First-principles data

DFT (r2SCAN) run on L12 LuGa3 finished: a = 4.170 Å, crystallographic density Dx = 8.795 g/cc, average nearest-neighbor distance = 2.949 Å, shortest interatomic contact = 2.949 Å; vs experimental value: a = 4.19 Å (cubic AuCu3-type, powder X-ray diffraction)
DFT (PBE) run on trigonal InGa3Al2N6 [#156], O_N (next to 4 Al), 1 out of 18 finished: a = 3.251 Å, lattice constant c = 15.95 Å, average distance from the dopant site to its 4 nearest neighbors = 2.023 Å, relative variation of the volume per atom = 0.904 %
DFT (PBE) run on hexagonal vanadium nitride [#194] finished: a = 2.751 Å, lattice constant c = 5.299 Å
DFT (PBEsol) run on monoclinic Sn2GeSi5 [#8] finished: a = 8.072 Å, lattice parameter b = 8.130 Å, lattice constant c = 5.738 Å, crystallographic density Dx = 3.972 g/cc, average nearest-neighbor distance = 2.441 Å, average distance between Ge and its 4 nearest neighbours = 2.477 Å